Simulation summary

Compound & Symmetry & Functional & Remark & Bulk modulus [GPa] & measured \\
\hline
lutecium & No. 194 & r²SCAN+D3 & - & 49 & bulk modulus = 47.6 GPa (hcp, 300 K) \\
brucite magnesium dihydroxide & No. 164 & optB88-vdW & - & 52 & bulk modulus = 41.5 GPa (brucite, 298 K) \\
K2SO4 & Pnma & B3LYP & - & 27 & - \\
C14 Laves phase TiCr2 & - & optB88-vdW & - & 202 & bulk modulus = 159 GPa (C14) \\
rhombohedral arsenic & - & vdW-DF2, Reuss's bound, as under hydrostatic pressure & it relaxed far from the starting structure & 10 & bulk modulus = 59 GPa \\
terbium tetraboride & No. 127 & revPBE+D3 & - & 188 & bulk modulus = 176.1 GPa (powder, 295 K, diamond-cell XRD to 10 GPa) \\
alpha-beryllium dihydride & No. 72 & revPBE, Reuss's bound, as under hydrostatic pressure & - & 17 & - \\
α-CsCl & Pm-3m & revTPSS & - & 15 & bulk modulus = 17.12 GPa (CsCl structure, Murnaghan fit to 45 kbar, piston displacement compression) \\
cerium ruthenium silicide CeRu2Si2 & No. 139 & PET-OMat, Reuss's bound at 300 K, on a structure that the potential relaxed and DFT didn't & - & 132 & - \\
CoSb3 & Im-3 & r2SCAN & - & 92 & bulk modulus = 84 GPa (skutterudite) \\
eta-TiNi3 & - & PBE0 & - & 216 & - \\
rock-salt ytterbium(II) sulfide & - & HSEsol & - & 62 & bulk modulus = 74 GPa \\